First-principles data

formula; symmetry; system; method; average volume per atom [Å³ per atom]; experiment
Mn1 Ni1 Zr8; C2/m, No. 12; 1/1 superlattice; MACE-MPA-0 (machine-learned potential); 21; -
BaMgSbH; P4/nmm; -; r2SCAN; 26; -
4H-silicon carbide; -; -; LDA; 10; SiC (R3m): volume 10.35 Å³/atom (diffraction)
Al2 As1 Sb1; Cmmm, No. 65; 3/3 superlattice; r2SCAN; 27; -
Ba1 Sb4 Sr1; Pm, No. 6; 1/1 superlattice; PBEsol; 32; -
Cr1 N1 V1; P31m, No. 157; 1/1 superlattice; PBEsol; 10; -
Co3 Ge2 Ru1 Si2 Y2; Pmm2, No. 25; 1/1 superlattice; PET-OMat-S (machine-learned potential); 16; -
Al1 Co1 Mn1 Pt1; F-43m, No. 216; -; PET-OMat-S (machine-learned potential); 13; -